First-principles data

TiMnCuBe3 [R3m] was studied in r²SCAN, where its heat of formation equals -0.24 eV atom⁻¹.

Within r²SCAN, SrRuOF4 [C2/c] is found to have a theoretical minimum direct energy gap of 0.90 eV.

Within r²SCAN, GdHfOs4 [F-43m] is found to have a heat of formation of -0.24 eV atom⁻¹.

Within r²SCAN, ScMoC2 [P63/mmc] (no spin) is found to have a heat of formation of -0.31 eV atom⁻¹.

Within r²SCAN, α-ThSi2-type LaGe2 [I41/amd] is found to have a magnetization M of 0.00 μB/atom.

LaPtAl2Ge [I4mm] was studied in PBE, where its D_calc equals 7.54 g/cm³, its energy above the convex hull of competing phases equals -44 meV/atom, its cohesive energy equals 5.03 eV atom⁻¹ and its DOS at E_F equals 0.28 per eV per atom.

Within r²SCAN, scheelite-type CaMoO4 [I41/a] is found to have a volume of 12.9 Å3/atom. Experimentally, it has a volume of 12.98 Å³/atom (diffraction).

Mn2Ni3As3 [P6_3/mcm] was studied in r²SCAN, where its D_calc equals 7.28 g/cm³, its energy above the convex hull of competing phases equals 139 meV/atom, its cohesive energy equals 3.87 eV atom⁻¹ and its DOS at E_F equals 0.46 per eV per atom.

Within r2SCAN+D3, Hg3Te2I2 [Imma] is found to have a volume of 36.5 Å3/atom. In experiments on Hg3Te2I2 (C2/c), the volume is 34.77 Å³/atom (diffraction).

Within a learned potential, which relaxed it where DFT didn't, barium pentafluoroaluminate [Pnma] is found to have a MLIP-optimized volume of 14.49 Å3/atom, a formation energy E_f from a purely MLIP-based relaxation of -4.088 eV atom⁻¹ and a ML-predicted energy above hull at the ML-relaxed geometry of 18 meV/atom.

Within r²SCAN, NbNiBe2 [R-3m] is found to have a volume of 11.0 Å3/atom.

Within PBE, TmIr4B4 [P4_2/n] is found to have a heat of formation of -0.54 eV atom⁻¹.

sodium magnesium fluoride [R3c] was studied in PBE0, where its theoretical minimum direct energy gap equals 9.82 eV, its D_calc equals 3.00 g/cm³ and its energy above the convex hull of competing phases equals 8 meV/atom. As measured, NaMgF3 (neighborite, Pnma) has a density of 3.03 g/cm³.

HgO [Pccn] was studied in r2SCAN+rVV10, where its volume equals 16.6 Å3/atom. Experiment gives HgO (Imm2) a volume of 16.13 Å³/atom (diffraction).

MnVO4 [P2_1/m] was studied in PBE, where its theoretical minimum direct energy gap equals 0.30 eV.

Within r2SCAN+rVV10, thorium nitride bromide [P6_3/mmc] (spin-paired calculation) is found to have a D_calc of 8.15 g/cm³ and a cohesive energy of 6.09 eV atom⁻¹.

KAgS [Fddd] was studied in r2SCAN+rVV10, where its shear modulus G equals 6 GPa and its modulus of elasticity in tension equals 17 GPa.

MgGe(BO3)2 [R-3] was studied in HSE06, where its theoretical band gap equals 6.66 eV.

Within r²SCAN, KCuMoS4 [C2] is found to have a heat of formation of -0.84 eV atom⁻¹.

Within r2SCAN+U, Lu4V3TcO14 [R-3m] is found to have a heat of formation of -3.08 eV atom⁻¹.

RhPt2 [Pnma] was studied in PBE, where its D_calc equals 18.05 g/cm³, its energy above the convex hull of competing phases equals 9 meV/atom, its cohesive energy equals 5.60 eV atom⁻¹ and its DOS at E_F equals 2.06 per eV per atom.

Within r²SCAN, Cu3MgO4 [P-1] is found to have a volume of 9.8 Å3/atom.

Within PBE, U3Si [Cmcm] is found to have a magnetization M of 0.00 μB/atom.

V5B10C2 [Amm2] was studied in r²SCAN, where its D_calc equals 4.77 g/cm³, its energy above the convex hull of competing phases equals 155 meV/atom, its cohesive energy equals 6.44 eV atom⁻¹ and its DOS at E_F equals 0.33 per eV per atom.

Y2PtTe3 [P3m1] was studied in PBE, where its volume equals 34.0 Å3/atom.

Within r²SCAN, Sm6Mo5Te28 [Cm] (remark: 4f moments left out) is found to have a magnetization M of 0.00 μB/atom.

Within r2SCAN+rVV10, AgPSe3 [C2/m] is found to have a volume of 23.5 Å3/atom.

Fe6GaGe [Fm-3m] was studied in r²SCAN, where its magnetization M equals 1.87 μB/atom.

defect chalcopyrite CdAl2Te4 was studied in r²SCAN, where its D_calc equals 4.86 g/cm³, its energy above the convex hull of competing phases equals -22 meV/atom and its cohesive energy equals 3.06 eV atom⁻¹. As measured, it has a density of 5.1 g/cm³ (defect chalcopyrite, structure uncertain).

RbSrOsO4 [P4/nmm] was studied in r²SCAN, where its energy advantage of parallel spin alignment over the best alternative arrangement equals -160 meV per magnetic atom.

Within r2SCAN+U, Li11Mn2Rh7O20 [P-1] (remark: the magnetic order is undecided) is found to have a magnetization M of 0.00 μB/atom.

Gd2Cr2C3 [C2/m] was studied in r²SCAN, where its magnetization M equals 1.80 μB/atom.